TM predicts that AlB3N4 (No. 215) (pressurized to 8 GPa) has a volume of 6.8 Å³ per atom.
PET-MAD-S 1.6 (machine-learned potential) predicts that B2 BaTe (pressurized to 3 GPa) has a volume of 35.1 Å³ per atom. Measurements on BaTe (Fm-3m) at ambient pressure find a volume of 42.62 Å³/atom (diffraction).
r²SCAN gives Ta2CoAl3 (R-3m) a volume of 14.5 Å³ per atom.
PET-OMAD-S (machine-learned potential) predicts that Cd2Ga3InO8 (No. 166) has a volume of 12.0 Å³ per atom.
GGA-PBEsol gives In3Al2P4Sb (Imm2) (+1.6% uniaxial strain along [100]) a volume of 25.0 Å³ per atom.
PET-OMat-S (machine-learned potential) gives CaO6Pb2Pt (No. 65) (pressurized to 7.5 GPa) a volume of 13.9 Å³ per atom.
GGA-PBEsol gives AsGa6N2P2Sb (No. 1) a volume of 18.2 Å³ per atom.
r²SCAN predicts that BaCuSn2 (No. 166) has a volume of 28.1 Å³ per atom.
GFN1-xTB (tight binding) predicts that Si2GeSn (P3m1) has a volume of 24.5 Å³ per atom.
rev-vdW-DF2 predicts that Nb2S (No. 129) (ε_[110] = +1%, uniaxial) has a volume of 17.1 Å³ per atom.
WC predicts that wurtzite BeSe has a volume of 17.0 Å³ per atom.
LDA predicts that Nb5Ti (No. 187) has a volume of 17.2 Å³ per atom.
GGA-PBEsol gives Ga2At3 (I41/amd) (-1.5% biaxial strain in the (110) plane) a volume of 34.3 Å³ per atom.
HSE gives CuPtScZn (No. 216) a volume of 15.6 Å³ per atom.
HSE predicts that AsTi (No. 187) (-2% isotropic strain within the (0001) plane) has a volume of 16.8 Å³ per atom.
PET-OMAD-S (machine-learned potential) gives AlGa3P2Sb2 (No. 35) a volume of 24.1 Å³ per atom.
GFN1-xTB (tight binding) gives wurtzite AlP (pressurized to 0.5 GPa) a volume of 21.4 Å³ per atom.
rVV10 gives SeTe5Zr3 (No. 156) (+1.6% isotropic strain within the (0001) plane) a volume of 31.1 Å³ per atom.
PET-MAD-S 1.6+D3(BJ) (machine-learned potential) predicts that HfPtSi (F-43m) (at 10 GPa) has a volume of 17.5 Å³ per atom. Experiment gives HfPtSi (Pnma) at ambient pressure a volume of 15.91 Å³/atom (diffraction).
SevenNet-l3i5 (machine-learned potential) gives CrCu3 (No. 221) (remark: not the ground state) a volume of 12.5 Å³ per atom.
r2SCAN+SOC predicts that AsBaSc (No. 129) has a volume of 33.9 Å³ per atom.
r2SCAN+D3(BJ) predicts that Al2Cd2O5 (No. 46) has a volume of 11.0 Å³ per atom.
r²SCAN gives CdSb-type AsZn (ε_[010] = -1.6%, uniaxial) a volume of 19.3 Å³ per atom. In the lab, unstrained AsZn (Pbca) shows a volume of 19.49 Å³/atom (300 K, diffraction).
GGA-PBEsol predicts that Al2LiLu3 (No. 123) has a volume of 21.5 Å³ per atom.